Calculated properties

We ran AFQMC on potassium cyanide (KCN) (Pmmn) and found that its cohesive energy is 4.831 eV/atom.
When the calcium mercury fluoride CaHg<sub>3</sub>F<sub>8</sub> (Pm-3m) is calculated with PBEsol, the static dielectric constant is 10.7.
When Ga<sub>3</sub>AsS<sub>2</sub> (Immm) is calculated with r²SCAN, the density is 5.333 g/cm³, the mean distance to the nearest neighbour is 2.588 Å, the lattice constant a is 3.712 Å, the lattice constant b is 5.229 Å, the lattice constant c is 11.17 Å and the mean distance from the Ga site to its 6 nearest neighbours is 2.625 Å.
We ran r2SCAN+D3(BJ) on CB<sub>4</sub>Cl<sub>6</sub>O (R3m) (P = 1.5 GPa) and found that its change in volume is -10.01 %.
When the barium tin germanide BaSn<sub>2</sub>Ge<sub>2</sub> (I4/mmm) is calculated with PBEsol (remark: without LO-TO splitting), the highest zone-center phonon frequency is 143 cm⁻¹.
When the La-Zn-In compound LaZn<sub>4</sub>In (Cmmm) is calculated with HSE06, the computed band gap is 0.00 eV.
When CaEuPdPtGe<sub>6</sub> (Amm2) is calculated with PET-OMat-S (machine-learned potential), the shear modulus (Hill average) is 22.68 GPa, the Young's modulus (Hill average) is 61.91 GPa, the highest zone-centre vibration of the computed cell is 240.8 cm⁻¹, the energy of mixing from Eu2PdPtGe6 and Ca2PdPtGe6 in the Amm2 structure is 0.902 meV/atom, the Poisson's ratio (Hill average) is 0.365 and the longitudinal speed of sound in a polycrystal is 3.764 km/s.
When TiWS<sub>2</sub>Se<sub>2</sub> (Cm) is calculated with r2SCAN+rVV10, the density is 6.321 g/cm³, the mean distance to the nearest neighbour is 2.444 Å, the lattice constant a is 12.65 Å, the lattice constant b is 3.290 Å, the lattice constant c is 5.779 Å and the β of the conventional cell is 97.52 °.
When the zinc molybdenum nitride ZnMoN<sub>2</sub> (P6<sub>3</sub>/mmc) (+1% equibiaxial strain in (0001)) is calculated with GLLB-SC, the computed band gap is 0.53 eV.
When NaLi2N (I-4m2) is calculated with CAM-B3LYP, the computed smallest direct gap is 3.812 eV.
Experimentally, Co0.25Pt0.75 (Pm-3m) has a saturation moment per atom of 0.7 μB. When the Co-Pt compound CoPt<sub>3</sub> (C2/m) is calculated with HSE06, the net magnetic moment is 0.86 μB per atom.
We ran PBEsol on the magnesium lead tin selenide MgPbSn<sub>4</sub>Se<sub>6</sub> (P2/m) (under +3.6% shear between [001] and [010]) and found that its energy relative to the unstrained cell is 4.489 meV/atom and its shear stress is 1.545 GPa.